Computed values

magnesium zinc sulfide (MgZn3S4) in P-43m by DFT (PBE) => cell volume per atom 20.9 A^3/atom
IrGa3 in P42/mnm by DFT (PBEsol) => cell volume per atom 17.5 A^3/atom
3R-CuRhO2, -1.5% biaxial strain in the (0001) plane by SevenNet-0 (machine-learned potential) => cell volume per atom 12.0 A^3/atom; vs observed: unstrained CuRhO2 (R-3m): volume = 11.71 Å³/atom (diffraction)
AlGaN2 in Pmma by rev-vdW-DF2 => cell volume per atom 15.5 A^3/atom
Sn (tin) in P4_32_12 by PET-OMat-S (machine-learned potential) => cell volume per atom 31.7 A^3/atom; vs observed: Sn (I41/amd): volume = 27.06 Å³/atom (298 K, diffraction)
scandium lutetium oxide (ScLuO3) in P3m1, +1.6% biaxial strain in the (0001) plane by DFT (PBEsol) => cell volume per atom 11.7 A^3/atom
titanium aluminum carbide 312 MAX phase by PET-OMat-S (machine-learned potential) => cell volume per atom 12.8 A^3/atom
lithium copper oxide (LiCuO2) in C2/m by optB88-vdW => cell volume per atom 9.6 A^3/atom
MoSnS3Se in Pm by rVV10 => cell volume per atom 22.6 A^3/atom
Si2CGe in P3m1, +2% biaxial strain in the (0001) plane by GFN1-xTB (tight binding) => cell volume per atom 18.1 A^3/atom
SnSi5Ge6 in C2 by PET-MAD-S 1.6 (machine-learned potential) => cell volume per atom 22.5 A^3/atom
rock-salt hafnium nitride in Fm-3m by revTPSS => cell volume per atom 11.5 A^3/atom; vs observed: volume = 11.53 Å³/atom (diffraction)